When In2GaAs3 (P3m1) (on the lattice of In2GaP3) is calculated with DFT-HSE06, the theoretical Eg^dir is 0.952 eV. We ran BLYP+D3 on hexagonal Mg2 O3 Zn1 (P6₃/mmc) and found that its theoretical Eg^dir is 2.881 eV. When orthorhombic O13 Pb4 Sb2 Zr2 (Imm2) (under uniaxial strain of -2.4% in the [100] direction) is calculated with DFT-PBEsol, the theoretical Eg^dir is 2.030 eV. We ran PW91 on Mg3Zn5S7Se (P3m1) (+2% biaxial strain in the (11-20) plane) and found that its theoretical Eg^dir is 1.520 eV. We ran HSE06@PBE on Mg2CdSnO4 (Pm) (at 4 GPa) (remark: doubtful: the cells may differ in a second way, such as a distortion that only some of them made, so their differences needn't come from the stated change) and found that its theoretical Eg^dir is 1.915 eV. When orthorhombic barium titanate ((001) plane strained biaxially by -2.4%) is calculated with GLLB-SC, the theoretical Eg^dir is 4.271 eV. As measured, unstrained BaTiO3 (tetragonal, P4mm) has a smallest direct gap of 3.05 eV (single crystal, 298 K, from k^2 extrapolation, optical absorption edge). When orthorhombic Ge1 Li8 O8 Si1 (Amm2) is calculated with DFT-HSE06, the theoretical Eg^dir is 6.324 eV. When rock-salt rubidium hydride (Fm3̄m) ((001) plane strained biaxially by +0.75%) is calculated with GW (G0W0@PBE), the theoretical Eg^dir is 5.123 eV. When unstrained RbH (Fm-3m) is measured, the band gap is 4.91 eV (powder, optical transmission). We ran GW (G0W0@PBEsol) on 2H-CuGaO2 (P63/mmc) and found that its theoretical Eg^dir is 2.665 eV. Experimentally, CuGaO2 (Pna21) has a band gap of 1.47 eV (powder, diffuse reflectance absorption edge). We ran PBE0@PBE on GaAl4P5 (Imm2) (+0.5% uniaxial strain along [010]) and found that its theoretical Eg^dir is 2.946 eV. When tetragonal Al1 Ga1 In2 P4 (P4̄m2) (+1% biaxial strain parallel to (001), zero out-of-plane strain) is calculated with GLLB-SC, the theoretical Eg^dir is 2.183 eV. We ran DFT-HSE06 on pyrite iron disulfide and found that its theoretical Eg^dir is 2.369 eV.